Calculated properties

CdZnTe<sub>2</sub> [I-42d]
functional: HSE06+D3
average volume per atom: 30 A^3/atom

monoclinic ZrO<sub>2</sub> [P2<sub>1</sub>/c]
functional: r2SCANh, of the electrons alone, at long wavelengths
optical anisotropy Δn: 0.088
refractive index (RI): 2.148
experimental value: size of the birefringence = 0.07 (baddeleyite, single crystal, at 589 nm), refractive index = 2.19 (baddeleyite, mineral, biaxial)

MgCr<sub>2</sub>Se<sub>4</sub> [Fd-3m], element: Cr
functional: r2SCAN+U+V (U and V by linear response)
fundamental gap from Hubbard-corrected r2SCAN (r2SCAN+U+V): 0.86 eV

CaSn<sub>2</sub>O<sub>5</sub> [Pbam]
functional: hybrid DFT (HSE06)
net spin moment: 0.0 Bohr magnetons per atom

CaNiSiN [P4/nmm]
functional: DFT (r2SCAN)
net spin moment: 0.0 Bohr magnetons per atom

YAlO<sub>3</sub> perovskite, (100) slab
functional: DFT (r2SCAN)
specific surface energy: 1.7 J/m²

CuV2O6 [P-1]
functional: harmonic phonons (r2SCAN+U, with PBEsol+U's Born charges)
lowest ω<sub>opt</sub>(Γ) (r2SCAN+U, < 0 if imaginary): 106 cm-1
highest zone-centre mode frequency from r²SCAN+U, neglecting LO–TO splitting: 972 cm-1
wavenumber of the softest cell-doubling mode from r²SCAN+U (negative when imaginary): 30 cm-1
largest imaginary phonon frequency (r2SCAN+U, reported as negative, 0 if none): 0 cm-1
centroid of the r2SCAN+U phonon DOS: 407 cm-1
r2SCAN+U top-to-bottom frequency ratio of the first phonon gap (1 if gapless): 1.04

zinc-blende GaAs
functional: DFT (r2SCAN)
ΔH<sub>f</sub>: -0.5 eV atom⁻¹
experimental value: formation enthalpy = -71 kJ/mol (298 K)

GdMnSi [P4/nmm]
functional: r2SCAN+rVV10, from the Fermi surface
average unscreened plasma frequency: 1.51 eV

TmZrN<sub>2</sub> [R-3m]
functional: DFT (r2SCAN)
modulus of rigidity (G): 167 GPa
tensile modulus: 403 GPa

SrAl<sub>2</sub>O<sub>4</sub> [P2<sub>1</sub>]
functional: DD-r2SCANH with spin-orbit coupling
computed E<sub>gap</sub>: 8.1 eV
experimental value: optical gap = 6.5 eV (onset of fundamental absorption in VUV spectra)

Sc<sub>3</sub>AgS [Pnma]
functional: hybrid DFT (HSE06)
remark: without scattering by electrons; metallic, and in good metals electrons carry most of the heat; the lattice part leaves out scattering by electrons, so may be too high
electronic thermal conductivity at room temperature from the Wiedemann–Franz law (r2SCAN): 7.60 W/m-K
300 K lattice thermal conductivity (LTC) along a from the Peierls–Boltzmann equation using HSE06: 2.79 W/m-K
phononic thermal conductivity κ<sub>ph</sub> parallel to the crystallographic b axis at room temperature from the BTE at the HSE06 level: 4.21 W/m-K
phonon thermal conductivity along c at room temperature from Boltzmann transport calculations with the HSE06 hybrid functional: 2.19 W/m-K
average lattice thermal conductivity without isotope scattering at room temperature from the Boltzmann transport equation using HSE06: 3.08 W/m-K
κ<sub>L</sub> along the highest-κ<sub>L</sub> direction (BTE, HSE06, 300 K): 4.21 W/m-K

Sc<sub>5</sub>SbSe<sub>4</sub> [R-3m]
functional: r2SCAN+rVV10, for the best-conducting or the mean polarisation
remark: above a zero of ε1 at 2.11 eV that is too damped to count
energy ħω_pl of the lowest plasma resonance (highest-conductivity or mean polarisation): 17.82 eV

LiPu4Ir3 [I4/mcm]
functional: DFT (r2SCAN)
ΔH<sub>f</sub>: -0.6 eV atom⁻¹

YAgSb2 [P4/nmm], (112) surface
functional: DFT (r2SCAN)
specific surface energy: 0.7 J/m²

α-WB
functional: DFT-LDA
net spin moment: 0.0 Bohr magnetons per atom